With MACE-MPA-0 (machine-learned potential), we obtain for LiNbSO (Pmm2) (uniaxial strain ∥ [100]: -0.8%) an elastic strain energy of 0.394 meV per atom and a longitudinal stress in uniaxial tension (+) or compression (−) of -0.981 GPa.
Calculations on the tantalum niobium nitride TaNbN₂ (Pmm2) (under an applied pressure of 3 GPa) with GGA-PBE yield a DOS within ~0.2 eV of EF of 0.057 states/eV per atom.
With GGA-PBE, we obtain for Li2ScTaRh4 (R-3m) a heat of formation of -0.59 eV per atom.
With PET-OMAD-S (machine-learned potential), we obtain for the Mo-Al compound Mo₃Al (Immm) ([010], [001] shear strain component = +3%) an elastic strain energy of 2.463 meV per atom and a σ_shear of 1.750 GPa.
Calculations on the indium copper oxide InCuO (C2/c) (under an applied pressure of 10 GPa) with GGA-PBEsol yield a cell volume per atom of 14.8 Å³ per atom.
Calculations on Al₄P₃As (Cm) (biaxial ε∥ = +1.2%, (001) plane) with GGA-PBE yield a static k value of 10.8.
With r²SCAN, we obtain for the Hf-Nb-Re compound HfNbRe₂ (C2/m) a Hf-site bond length averaged over the 8 nearest neighbours of 2.785 Å.
With GGA-PBE, we obtain for InAu7O4 (C2/m) a crystallographic density Dx of 11.18 g/cm³, an avg. NN distance rNN of 2.094 Å, an a of 7.116 Å, a unit-cell edge length b of 6.590 Å, a length of lattice vector c of 9.979 Å and a cell angle beta (conventional cell) of 98.62 °.
Calculations on Ba2HfZrO6 (P4/mmm) with GGA-PBE yield an electron effective mass of 0.51 m₀.
Calculations on SrPbHfTiO₆ (Pmmm) with MACE-MPA-0 (machine-learned potential) yield a cell volume per atom of 13.3 Å³ per atom.
With optB88-vdW, we obtain for TiAg (P4/nmm) (on the lattice of TiCu) a DOS within ~0.2 eV of EF of 0.470 states/eV per atom and an average vF of 4.807 10⁵ m/s.
With GGA-PBE, we obtain for Cd7SSe2Te4 (Cm) (+1.6% biaxial strain in the (001) plane, other dimensions held) (remark: doubtful) an elastic strain energy of 3.628 meV per atom.
Calculations on AuPdGa2 (Fm-3m) with MS2 yield a DOS within ~0.2 eV of EF of 0.289 states/eV per atom and an average vF of 9.536 10⁵ m/s.
With r²SCAN, we obtain for the strontium calcium cobalt oxide SrCaCo₄O₈ (Imm2) a net magnetic moment μ of 0.00 μ_B/atom.
With PET-OMat-S (machine-learned potential), we obtain for In₄NPSb₂ (R3m) a cell volume per atom of 28.3 Å³ per atom.
With PBE+D3(BJ), we obtain for InSbSe₂Te (R3m) a GH of 13.84 GPa, an E_VRH of 36.85 GPa, an elastic constant C11 of 74.25 GPa, an elastic constant C12 of 34.44 GPa, an elastic constant C13 of 23.40 GPa and an elastic constant C33 of 39.21 GPa.
With GGA-PBEsol, we obtain for the indium gold aluminum phosphide InAuAl₂P₄ (Pmm2) a longest P bond length in the first coordination shell of 2.555 Å.
With GGA-PBEsol, we obtain for the tungsten molybdenum nitride WMo₃N₄ (P6₃mc) (+2% equibiaxial strain in (0001), other strain components zero) a DOS within ~0.4 eV of EF of 0.401 states/eV per atom, an elastic strain energy of 18.70 meV per atom and an avg. in-plane stress (+ = tension) of 14.27 GPa.
With GGA-PBEsol, we obtain for the hafnium titanium silicide HfTi₅Si₆ (Pmmm) (under an applied pressure of 10 GPa) a cell volume per atom of 13.8 Å³ per atom.
With GFN1-xTB (tight binding), we obtain for GeSi4C5 (Cm) (+1.5% uniaxial strain along [010]) an elastic strain energy of 2.640 meV per atom and a longitudinal stress in uniaxial tension (+) or compression (−) of 4.939 GPa.
With WC, we obtain for a 2D sheet of CrBr₃ (chromium tribromide) (isotropic in-plane strain of +1%) an E_vac − E_CBM of 4.88 eV.
Calculations on MnPO₃ (C2/m) with rev-vdW-DF2 yield a crystallographic density Dx of 3.769 g/cm³, an avg. NN distance rNN of 1.688 Å, an a of 5.112 Å, a unit-cell edge length b of 8.853 Å, a length of lattice vector c of 5.476 Å and a cell angle beta (conventional cell) of 107.8 °.
With GGA-PBEsol, we obtain for LaSi₂TaO₈ (I-4m2) (under an applied pressure of 2.5 GPa) a change in cell volume of -1.261 %.
Calculations on the Cr-Co-Ir compound Cr₃Co₃Ir₂ (P-6m2) (biaxial ε∥ = +0.8%, (0001) plane) with LDA yield an a of 5.116 Å, a length of lattice vector c of 3.993 Å, a crystallographic density Dx of 13.16 g/cm³, an avg. NN distance rNN of 2.464 Å, a minimum distance from Co to its nearest neighbors of 2.451 Å and a longest Co bond length in the first coordination shell of 2.633 Å.
Calculations on NiCu3Al (R3m) with GGA-PBE yield a crystallographic density Dx of 7.399 g/cm³, an avg. NN distance rNN of 2.547 Å, an a of 2.633 Å, a length of lattice vector c of 30.98 Å and a Ni-site bond length averaged over the 12 nearest neighbours of 2.578 Å.
Experiment gives Ir (Fm-3m) a volume of 14.15 Å³/atom (diffraction). With SCAN, we obtain for fcc iridium (Fm-3m) a cell volume per atom of 13.6 Å³ per atom.
With GGA-PBE, we obtain for Ti5MnBi2 (I4/mcm) a net magnetic moment μ of 0.00 μ_B/atom.
Experiment gives unstrained NbC (Fm-3m) a Poisson's ratio of 0.22 (experiment of Brown et al. 1966) and a Debye temperature of 790 K (calorimetric, T³ term of the low-temperature heat capacity). Experiment gives unstrained NbC (rock salt, Fm-3m) a C44 of 150 GPa (single crystal). With r²SCAN, we obtain for NaCl-type niobium carbide (cell parameters taken from NbN) an elastic constant C44 of 188.7 GPa, a Poisson's ratio (Voigt–Reuss–Hill average) of 0.240, a polycrystalline longitudinal sound velocity of 9.260 km/s, an isotropic aggregate VS of 5.415 km/s and a θD^el of 810.5 K.
Calculations on the tantalum niobium oxide TaNbO₅ (Pm) with GGA-PBEsol yield a computed energy band gap of 1.82 eV.
With GFN1-xTB (tight binding), we obtain for GeSi3C3Sn (P3m1) (at 3 GPa) a cell volume per atom of 13.6 Å³ per atom.
Experiment gives unstrained Sn6SiO8 (P63mc) a volume of 18.77 Å³/atom (diffraction). Calculations on Sn₆SiO₈ (P6₃mc) (biaxial ε∥ = -2.4%, (0001) plane) with GGA-PBEsol yield a cell volume per atom of 17.3 Å³ per atom.
Calculations on the vanadium molybdenum telluride VMoTe₄ (P2/m) with MACE-MPA-0 (machine-learned potential) (remark: doubtful: it includes the strain energy of another functional's geometry) yield a heat of formation of -0.21 eV per atom.